Simulation summary

* SrCl2 in Pnnm, (100) surface, 16.5 Å film: HSE06@PBE calculated band gap 6.35 eV [expt.: bulk SrCl2 (Fm-3m): band gap = 7.5 eV (Cl K and L2)]
* Ni, slab model of the (10$\bar{1}$0) surface, around 9 Å in thickness: revPBE density of states within about 0.2 eV of the Fermi level 1.874 states/eV per atom, spin polarisation near the Fermi level -81.66 %, largest spin moment on one atom 0.720 μB
* GaH$_2$O$_4$Y in #6: MACE-MPA-0 (machine-learned potential) volume 10.0 Å³ per atom
* beta-AuSe, point defect $\mathrm{Sb_{Se}}$, 1/18 substitution: PBE+D3(BJ) lattice constant b 3.780 Å, mean distance from the doped site to its 3 nearest neighbours 2.682 Å
* MnP in Pnma, (100) surface, 10.3 Å film: DFT-PBEsol work function 4.90 eV
* Sc$_2$V in #187, (11$\bar{2}$0) face, film thickness 7.0 Å: DFT-PBEsol mean distance to the nearest neighbour 2.761 Å, distance between the film's outermost nuclei 4.794 Å, shortest distance between two atoms 2.611 Å
* SSeTeZn$_3$ in #156, (11$\bar{2}$0) face, film thickness 4.0 Å: PBE+D3(BJ) electron affinity 2.85 eV
* Cd$_4$HgTe$_5$ in #160, (11$\bar{2}$0) face, film thickness 6.9 Å: DFT-PBEsol surface energy 0.27 J/m²
* Cr$_4$FeN$_2$Ru$_3$ in #139: DFT-PBEsol density 9.139 g/cm³, mean distance to the nearest neighbour 2.033 Å, lattice constant a 5.349 Å, lattice constant c 7.559 Å, mean distance from Fe to its 2 nearest neighbours 1.817 Å, mean distance from Ru to its 2 nearest neighbours 2.436 Å
* O$_6$Pb$_2$TiZr in #8, point defect $\mathrm{v_{O}}^{0}$ (next to 1 Ti and 1 Zr), 30-atom supercell: DFT-PBEsol mean outward shift of the defect site's first shell of neighbours 0.041 Å, largest shift of a host atom 0.181 Å
* NiAs-type MgTe in #194, (10$\bar{1}$0) face, film thickness 18.1 Å: DFT-PBEsol electron affinity 4.50 eV
* S$_6$TiZr in #6: PBE+D3(BJ) mean spacing of the layers 8.706 Å